First-principles data

[r2SCAN] L10 VIr (space group P4/mmm): C13 = 222.5 GPa, C33 = 452.8 GPa, C44 = 157.3 GPa, Poisson's ratio νH in the Hill approximation = 0.309, speed of sound (longitudinal, polycrystalline) = 5.637 km s⁻¹, transverse acoustic velocity vT in polycrystalline form = 2.965 km s⁻¹
[r2SCAN] MnCo2Ge (space group #225), biaxial ε∥ = -2%, (111) plane: magnetization M = 1.25 μ_B/atom; vs measured: unstrained MnCo2Ge (Fm-3m): saturation moment per atom = 1.25 μB (polycrystal, 4.2 K, magnetisation at 70 kOe)
[BEEF-vdW] HgGaSSe (space group #186): formation energy = -0.17 eV/atom
[HSE06] Ba2PbMnO6 (space group #164), magnetic ordering: 120° spiral: calculated VBM–CBM gap = 3.13 eV